Compound & Symmetry & System & Theory & Remark & Top optical phonon [cm-1] & measured \\
\hline
MgGeN$_2$ (magnesium germanium nitride) & No. 160 & - & r2SCAN meta-GGA & without LO-TO splitting & 837 & - \\
diamond-cubic germanium & - & - & GGA-PBEsol & without LO-TO splitting & 300 & highest zone-centre phonon 300.5 cm⁻¹ (diamond cubic, 300 K, micro-Raman spectroscopy) \\
ZrNbCN & No. 123 & - & GGA-PBEsol & without LO-TO splitting & 600 & - \\
Rb$_3$Cl$_2$Br & No. 164 & - & GGA-PBE & without LO-TO splitting & 107 & - \\
HfSi$_2$Ge$_3$ & No. 119 & - & MACE-MPA-0 (machine-learned potential) & doubtful: it relaxed to a cell whose proportions differ from the given one's by over 8%; without LO-TO splitting & 310 & - \\
CuO (cupric oxide) & - & two-dimensional crystal & DFT-LDA & without LO-TO splitting & 552 & - \\
PrMn$_3$C$_2$ & No. 191 & - & PET-OMat-S (machine-learned potential) & without LO-TO splitting & 517 & - \\
zinc-blende BP & F-43m & +2.25% biaxial strain in the (001) plane, other dimensions held & r²SCAN+D3(BJ)-ATM & without LO-TO splitting & 792 & unstrained BP (zinc blende, F-43m): highest zone-centre phonon 794 cm⁻¹ (300 K, Raman scattering) \\
α-BeCl2 & Ibam & +2% biaxial strain in the (100) plane & DFT-LDA & without LO-TO splitting & 693 & - \\
Sb$_2$GaP$_2$As & No. 156 & - & GGA-PBEsol & without LO-TO splitting & 377 & - \\
ordered GaP$_{0.5}$As$_{0.5}$ & No. 156 & at 3 GPa & GGA-PBEsol & without LO-TO splitting & 366 & - \\
ordered Mg$_{0.5}$Zn$_{0.5}$Se & No. 156 & - & r2SCAN meta-GGA & without LO-TO splitting & 294 & - \\
ordered Hf$_{0.75}$Zr$_{0.25}$O$_2$ & No. 1 & - & GGA-PBE & without LO-TO splitting & 744 & - \\
GeCSi$_{10}$ & No. 8 & +2.25% shear strain between [010] and [001] & PET-MAD-S 1.6 (machine-learned potential) & without LO-TO splitting & 670 & - \\
ordered Sn$_{0.5}$Ge$_{0.25}$Si$_{0.25}$ & No. 25 & +2% biaxial strain in the (001) plane, other dimensions held & PET-OMat-S (machine-learned potential) & without LO-TO splitting & 309 & - \\
KScTi$_2$O$_6$ & No. 25 & - & MACE-MPA-0 (machine-learned potential) & without LO-TO splitting & 765 & - \\
Pb5Ge7 & P3 & - & DFT-LDA & without LO-TO splitting & 247 & - \\
GaAl$_2$ & No. 164 & - & PET-MAD-S 1.6 (machine-learned potential) & without LO-TO splitting & 269 & - \\
HfRe$_2$ & No. 194 & +0.75% biaxial strain in the (0001) plane & GGA-PBEsol & without LO-TO splitting & 248 & - \\
3C-silicon carbide & - & -1% biaxial strain in the (111) plane & GGA-PBEsol & without LO-TO splitting & 807 & unstrained SiC (3C (zinc blende), F-43m): highest zone-centre phonon 797.5 cm⁻¹ (292 K, FTIR reflectance) \\
rock-salt zinc selenide & - & - & DFT-LDA & without LO-TO splitting & 91 & ZnSe (zinc blende, F-43m): highest zone-centre phonon 205 cm⁻¹ (powder, 300 K, Raman scattering) \\
AlB$_5$N$_3$As$_3$ & No. 5 & - & PET-OMat-S+D3(BJ) (machine-learned potential) & without LO-TO splitting & 1268 & - \\
rock-salt VC & Fm-3m & at 20 GPa & PET-MAD-S 1.6 (machine-learned potential) & without LO-TO splitting & 611 & - \\
As (arsenic) & No. 64 & at 2 GPa & DFT-LDA & without LO-TO splitting & 250 & As (orthorhombic black-phosphorus type, Cmce) at ambient pressure: highest zone-centre phonon 257.9 cm⁻¹ (polarised Raman spectroscopy) \\